1. InTe2 (space group P-3m1), ε_biax = +1% in the (001) plane: DFT-PBE lattice constant a 4.427 angstrom, lattice constant c 5.491 angstrom, density 6.594 g cm⁻³, nearest-neighbor distance averaged over all atoms 3.034 angstrom, shortest center-to-vertex distance in the In coordination polyhedron 3.034 angstrom, d_max from In to its first coordination shell 3.034 angstrom
2. Li4BaPrCr8 (space group Ima2): DFT-PBE lattice constant a 9.392 angstrom, lattice parameter b 17.83 angstrom, lattice constant c 5.778 angstrom
3. B2NP (space group Amm2), at 1 GPa: r2SCAN+D3(BJ) lattice constant a 6.846 angstrom, lattice parameter b 2.826 angstrom, lattice constant c 15.04 angstrom, density 2.280 g cm⁻³, nearest-neighbor distance averaged over all atoms 1.576 angstrom, shortest center-to-vertex distance in the N coordination polyhedron 1.411 angstrom
4. GeSb2Se2Te2 (space group R3m): rev-vdW-DF2 lattice constant a 4.160 angstrom, lattice constant c 39.95 angstrom, density 6.069 g cm⁻³, nearest-neighbor distance averaged over all atoms 2.878 angstrom, shortest center-to-vertex distance in the Te coordination polyhedron 2.816 angstrom, d_max from Te to its first coordination shell 3.185 angstrom
5. YSc2Al3N6 (space group C2/m), ε_biax = -1% in the (001) plane: DFT-PBEsol lattice constant a 5.233 angstrom, lattice parameter b 9.336 angstrom, lattice constant c 5.281 angstrom, density 4.624 g cm⁻³, nearest-neighbor distance averaged over all atoms 2.044 angstrom, shortest center-to-vertex distance in the Y coordination polyhedron 2.272 angstrom
6. MoReS4, sheet: DFT-PBE lattice constant a 3.142 angstrom, lattice parameter b 5.564 angstrom, nearest-neighbor distance averaged over all atoms 2.395 angstrom, thickness d from the bottommost to the topmost atom 3.267 angstrom, shortest center-to-vertex distance in the Mo coordination polyhedron 2.407 angstrom, d_max from Mo to its first coordination shell 2.466 angstrom
7. KLaC2O6 (space group Cm), ε_biax = +3% in the (001) plane: DFT-PBEsol lattice constant a 6.557 angstrom, lattice parameter b 5.336 angstrom, lattice constant c 8.157 angstrom, density 3.583 g cm⁻³, nearest-neighbor distance averaged over all atoms 1.544 angstrom, shortest center-to-vertex distance in the C coordination polyhedron 1.249 angstrom
8. PtNiAl3 (space group P3m1), +0.8% [1-100] uniaxial strain: DFT-PBE lattice constant a 4.167 angstrom, lattice constant c 5.080 angstrom, density 7.315 g cm⁻³, nearest-neighbor distance averaged over all atoms 2.488 angstrom, shortest center-to-vertex distance in the Al coordination polyhedron 2.460 angstrom, d_max from Al to its first coordination shell 3.104 angstrom
9. Pt3Zn3Sb2 (space group Pmm2), at p = 4 GPa: DFT-PBEsol lattice constant a 4.779 angstrom, lattice parameter b 6.048 angstrom, lattice constant c 4.539 angstrom, density 12.97 g cm⁻³, nearest-neighbor distance averaged over all atoms 2.623 angstrom, shortest center-to-vertex distance in the Zn coordination polyhedron 2.561 angstrom
10. Sc2Ru3Ni3C2 (space group P-4m2): DFT-PBE lattice constant a 3.972 angstrom, lattice constant c 7.986 angstrom, density 7.817 g cm⁻³, nearest-neighbor distance averaged over all atoms 2.137 angstrom, shortest center-to-vertex distance in the Ru coordination polyhedron 1.988 angstrom, d_max from Ru to its first coordination shell 2.082 angstrom
11. K2TeO3 (potassium tellurate(IV)) (space group P-3), ε_biax = -1.5% in the (0001) plane: DFT-PBEsol lattice constant a 6.189 angstrom, lattice constant c 7.033 angstrom, density 3.612 g cm⁻³, nearest-neighbor distance averaged over all atoms 2.152 angstrom, shortest center-to-vertex distance in the O coordination polyhedron 1.875 angstrom, d_max from O to its first coordination shell 1.875 angstrom; vs experiment: unstrained K2TeO3 (P-3): a = 6.279, c = 7.069 Å (diffraction)
12. ordered Ge0.25Si0.75 (space group R3m), ε_biax = +1% in the (0001) plane: DFT-PBEsol lattice constant a 3.927 angstrom, lattice constant c 18.95 angstrom, density 3.087 g cm⁻³, nearest-neighbor distance averaged over all atoms 2.375 angstrom, shortest center-to-vertex distance in the Si coordination polyhedron 2.353 angstrom, d_max from Si to its first coordination shell 2.411 angstrom
13. ordered Mg0.25Zn0.75F2 (space group Immm): DFT (r2SCAN) lattice constant a 6.224 angstrom, lattice parameter b 6.621 angstrom, lattice constant c 6.628 angstrom, density 4.529 g cm⁻³, nearest-neighbor distance averaged over all atoms 1.997 angstrom
14. MgMn6Sn6 (space group P6/mmm), -1.5% biaxial strain in the (0001) plane: DFT-PBEsol lattice constant a 5.282 angstrom, lattice constant c 8.858 angstrom, density 8.272 g cm⁻³, nearest-neighbor distance averaged over all atoms 2.683 angstrom, shortest center-to-vertex distance in the Mn coordination polyhedron 2.641 angstrom, d_max from Mn to its first coordination shell 2.718 angstrom; vs experiment: unstrained MgMn6Sn6 (P6/mmm): a = 5.517, c = 9.032 Å (powder, X-ray diffraction)
15. WNb2C3 (space group P-3m1), at 7.5 GPa: DFT-PBE lattice constant a 3.122 angstrom, lattice constant c 7.638 angstrom, density 10.45 g cm⁻³, nearest-neighbor distance averaged over all atoms 2.196 angstrom, shortest center-to-vertex distance in the Nb coordination polyhedron 2.213 angstrom, d_max from Nb to its first coordination shell 2.228 angstrom
16. MnGeS2 (space group C2/m), ε_biax = -1% in the (001) plane: DFT-PBE lattice constant a 6.409 angstrom, lattice parameter b 3.698 angstrom, lattice constant c 6.577 angstrom, density 4.324 g cm⁻³, nearest-neighbor distance averaged over all atoms 2.606 angstrom, shortest center-to-vertex distance in the Ge coordination polyhedron 2.705 angstrom
17. Zn2Hg2S3Se (space group Pmm2), +1.6% [100] uniaxial strain: DFT-PBE lattice constant a 4.142 angstrom, lattice parameter b 8.108 angstrom, lattice constant c 5.800 angstrom, density 6.028 g cm⁻³, nearest-neighbor distance averaged over all atoms 2.452 angstrom, shortest center-to-vertex distance in the Se coordination polyhedron 2.485 angstrom
18. titanite (calcium titanosilicate) (space group C2/c): DFT-PBEsol lattice constant a 6.576 angstrom, lattice parameter b 8.701 angstrom, lattice constant c 7.051 angstrom, density 3.528 g cm⁻³, nearest-neighbor distance averaged over all atoms 1.780 angstrom, ∠(a, c) of the conventional cell 113.8 degrees; vs experiment: density = 3.5 g/cm³ (titanite)
19. BaVSe3 (space group P63/mmc), without spin polarization: DFT-PBEsol lattice constant a 6.926 angstrom, lattice constant c 5.662 angstrom, density 6.003 g cm⁻³, nearest-neighbor distance averaged over all atoms 2.679 angstrom; vs experiment: BaVSe3 (P63/mmc): a = 6.999, c = 5.862 Å (diffraction)
20. HfNb3Si4 (space group Pmmm), at p = 12 GPa: DFT-PBEsol lattice constant a 3.536 angstrom, lattice parameter b 4.491 angstrom, lattice constant c 7.456 angstrom, density 7.988 g cm⁻³, nearest-neighbor distance averaged over all atoms 2.561 angstrom, shortest center-to-vertex distance in the Si coordination polyhedron 2.546 angstrom
21. CdInAlO4 (space group R3m), at p = 15 GPa: DFT-PBE lattice constant a 3.248 angstrom, lattice constant c 26.82 angstrom, density 6.469 g cm⁻³, nearest-neighbor distance averaged over all atoms 1.962 angstrom, shortest center-to-vertex distance in the Al coordination polyhedron 1.815 angstrom, d_max from Al to its first coordination shell 1.876 angstrom
22. Pb2HfTiO6 (space group Fm-3m): DFT-PBEsol lattice constant a 8.022 angstrom, density 9.479 g cm⁻³, nearest-neighbor distance averaged over all atoms 2.141 angstrom
23. SiGe2N4 (space group P21/m), +1.5% biaxial strain in the (001) plane: DFT (r2SCAN) lattice constant a 7.995 angstrom, lattice parameter b 3.065 angstrom, lattice constant c 7.865 angstrom, density 4.575 g cm⁻³, nearest-neighbor distance averaged over all atoms 1.783 angstrom, shortest center-to-vertex distance in the N coordination polyhedron 1.727 angstrom
24. NbBr4 (niobium(IV) bromide) (space group C2/m), ε_biax = +3% in the (100) plane: r2SCAN+D3(BJ) lattice constant a 12.37 angstrom, lattice parameter b 7.377 angstrom, lattice constant c 8.930 angstrom, density 4.621 g cm⁻³, nearest-neighbor distance averaged over all atoms 2.538 angstrom, shortest center-to-vertex distance in the Br coordination polyhedron 2.464 angstrom; vs experiment: NbBr4 (C2/m): b = 7.182 Å (298 K, powder X-ray diffraction, on the paper's own axes); unstrained NbBr4 (phase not stated): density = 4.72 g/cm³